| compound | symmetry | case | functional | remark | calculated energy gap [eV] | experimental value |
|---|---|---|---|---|---|---|
| Pd12In3Sn | P4/mmm | on the lattice of Ag12In3Sn | vdW-DF2 | - | 0.00 | - |
| Sc4CoRu3C8 | I-42m | - | HSE06 | - | 0.00 | - |
| NiCuO2 | Pmmm, no. 47 | uniaxial strain ε = +0.5% along [010] | PBEsol | - | 0.00 | NiCuO2 (phase not stated): band gap = 2.4 eV (sol-gel film on p-Si) |
| Hf6CN5 | C2/m | -2.4% uniaxial strain along [010] | LDA | - | 0.00 | - |
| Ga3Se2S | P3m1, no. 156 | - | rev-vdW-DF2 | - | 0.74 | - |
| CrVW3N5 | R3m, no. 160 | at a pressure of 4.5 GPa | HSE06 | not the ground state | 0.00 | - |
| N | C2/m, no. 12 | at a pressure of 0.5 GPa | HSE06+D3 | - | 9.40 | N2 (Pa-3): optical gap = 8.5 eV (film, 6 K, VUV absorption) |
| In2CaSe4 | P-42m, no. 111 | - | mTASK | - | 2.77 | - |
| ZnLi2Br2I2 | P1, no. 1 | uniaxial strain ε = -1% along [010] | PBEsol+U | - | 3.41 | - |
| NiO | Fm-3m, no. 225 | - | r2SCAN+rVV10 | not the ground state | 0.95 | band gap = 3.6 eV |
| Ag10Te4SeS | C2 | at 3 GPa | PBEsol | - | 0.00 | - |
| Hg6Mg2S5Se3 | P3m1, no. 156 | biaxial ε∥ = +1.2%, (11-20) plane | BEEF-vdW | - | 0.00 | - |
| Al2CuAgSe4 | Pmm2, no. 25 | - | HSE06 | - | 1.77 | - |
| NaCdF3 | R3c | on the lattice of NaHgF3 | LDA | doubtful: it relaxed to a cell whose proportions differ from the given one's by over 8% | 3.34 | - |
| Al | - | - | OFR2 | - | 0.00 | band gap = 0 eV (a metal, no gap) |
| ZnAg4Sr | P-6m2, no. 187 | biaxial ε∥ = +3%, (0001) plane | HSE06 | - | 0.00 | - |